| formula | space group | case | measured | functional | remark | result |
|---|---|---|---|---|---|---|
| rhombohedral LaAlO3 | - | - | volume 11.05 Å³/atom (diffraction) | MACE-MPA-0+D3(BJ) (machine-learned potential) | - | volume 11 Å³/atom |
| PtNiGeSi | Pm | -1% biaxial strain in the (010) plane | - | r²SCAN | - | density of states within about 0.2 eV of the Fermi level 0.333 states/eV per atom |
| Pt3Zn3AlSn | Amm2 | at p = 12 GPa | - | GGA-PBE | - | density of states within about 0.2 eV of the Fermi level 0.282 states/eV per atom |
| HfNCl | R-3m | +0.5% biaxial strain in the (0001) plane | unstrained HfNCl (β, R-3m): band gap 3.5 eV (indirect, approximate) | LDA | - | computed band gap 2.1 eV |
| ordered Ta0.5Nb0.5C | P3m1 | keeping the TaNbN2 lattice | - | GGA-PBEsol | - | mean distance to the nearest neighbour 2.036 Å; mean distance from the C site to its 4 nearest neighbours 2.045 Å |
| Al4AsPS3 | P-6m2 | - | - | r²SCAN | - | density of states within about 0.2 eV of the Fermi level 0.130 states/eV per atom |
| Mo6Co7 | R-3m | +1.6% biaxial strain in the (0001) plane | unstrained Mo6Co7 (R-3m): volume 12.90 Å³/atom (diffraction) | EAM (force field) | - | volume 14 Å³/atom |
| CaLaMn2O6 | Fm-3m | - | - | MACE-MPA-0 (machine-learned potential) | - | lowest optical phonon at the zone centre (negative if imaginary) -204.6 cm⁻¹ |
| hcp Mg | P63/mmc | - | volume 23.24 Å³/atom (diffraction) | EAM (force field) | - | volume 23 Å³/atom |
| Fe6PtCu | P4/mmm | - | - | PET-OMat-S (machine-learned potential) | - | shear modulus (Hill average) 43.82 GPa; Young's modulus (Hill average) 118.8 GPa; elastic constant C11 172.6 GPa; elastic constant C12 111.2 GPa; elastic constant C13 129.4 GPa; elastic constant C33 147.4 GPa |
| Pt2PdSi | P21/m | - | - | r2SCAN+rVV10 | doubtful: it includes the strain energy of another functional's geometry | formation energy -0.4 eV/atom |
| rock-salt InAs | - | - | - | LDA | doubtful: it includes the strain energy of another functional's geometry | energy relative to the P4/mmm structure -198.4 meV/atom |
| FeCoPt2B4 | Pm | ε_biax = +0.8% in the (100) plane | - | GGA-PBE | doubtful: the average over energy may be far from the value at the Fermi level itself, and can even change the other way | density of states within about 0.2 eV of the Fermi level 0.242 states/eV per atom |
| GeSi7 | Amm2 | +1% uniaxial strain along [001], other dimensions held | - | CHGNet 0.3.0 (machine-learned potential) | - | energy relative to the unstrained cell 0.615 meV/atom; uniaxial stress, positive in tension 0.915 GPa |
| AgNbO3 | Cmcm | - | AgNbO3 (Pbcm): band gap 2.8 eV (polycrystal, UV-vis absorption) | HSE06@PBE | - | computed smallest direct gap 2.881 eV |
| PbMnCl2I2 | - | sheet | - | PBEsol+U | - | computed band gap 2.7 eV |
| ordered InP0.5Sb0.5 | P-4m2 | - | - | SevenNet-0 (machine-learned potential) | - | formation energy -0.1 eV/atom |
| L12 Ni3Fe | Pm-3m | - | - | GGA-PBEsol | without LO-TO splitting | highest zone-center phonon 286 cm-1 |
| MoFe2B4 | Immm | - | - | GGA-PBE | doubtful: it includes the strain energy of another functional's geometry | formation energy -0.4 eV/atom |
| K2HgO2 | I4/mmm | +0.5% uniaxial strain along [110] | - | PBE+SOC | - | computed band gap 2.0 eV |
| LuSc2N3 | Immm | +2.4% uniaxial strain along [001] | - | HSE | - | computed band gap 0.9 eV |
| GeHf5N8 | Pm | - | - | MACE-MPA-0 (machine-learned potential) | - | volume 15 Å³/atom |
| W4Cr | R-3m | (11-20) in-plane biaxial strain of -3%, no out-of-plane cell relaxation | - | GGA-PBE | - | density of states within about 0.2 eV of the Fermi level 0.536 states/eV per atom; energy relative to the unstrained cell 63.89 meV/atom; mean in-plane stress, positive in tension -23.58 GPa |
| rhombohedral Sb | R-3m | - | highest zone-centre phonon 149.8 cm⁻¹ (A7 (Sb-I), 300 K, Raman spectroscopy) | GGA-PBE | without LO-TO splitting | highest zone-center phonon 145 cm-1 |
| Sn3GeS8 | P2/m | on the lattice of Sn3GeSe8 | - | PBE+D3(BJ) | - | electron effective mass 0.26 m_e |
| tetragonal GeO2 | - | uniaxially strained by +1% along [100] | unstrained GeO2 (P42/mnm): electronic permittivity 4.1 (in the basal plane); unstrained GeO2 (tetragonal, rutile, P42/mnm): refractive index 2.05 | GGA-PBEsol | - | lowest optical phonon at the zone centre (negative if imaginary) 153.9 cm⁻¹; mean electronic relative permittivity 4.421; long-wavelength refractive index (mean over directions) 2.103 |
| TiRuO3 | R3c | at p = 2.5 GPa | - | r²SCAN | - | change in volume -1.039 % |
| Ba2TiNbO6 | P4/mmm | - | - | MACE-MPA-0 (machine-learned potential) | - | shear modulus (Hill average) 87.57 GPa; Young's modulus (Hill average) 221.8 GPa; elastic constant C11 285.7 GPa; elastic constant C12 96.86 GPa; elastic constant C13 98.73 GPa; elastic constant C33 263.4 GPa |
| zinc-blende AlAs | F-43m | ε_biax = +1.6% in the (110) plane | unstrained AlAs (F-43m): volume 22.67 Å³/atom (diffraction) | RPBE | - | volume 25 Å³/atom |
| CuTaS3 | Pnma | -2.25% uniaxial deformation along [001], cell otherwise fixed | - | GGA-PBEsol | doubtful | hole mass (harmonic mean over directions) 1.849 m_e |
| Na3PS4 | P-421c | at 3 GPa | - | LDA | - | change in volume -7.681 % |
| zinc-blende ZnSe | - | ε_biax = -1.5% in the (001) plane | unstrained ZnSe (F-43m): density 5.263 g/cm³ | GGA-PBE | - | density 5.147 g/cm³; mean distance to the nearest neighbour 2.474 Å; shortest distance from Se to its first shell of neighbours 2.474 Å; longest distance from Se to its first shell of neighbours 2.474 Å; strain normal to the (001) plane 1.689 % |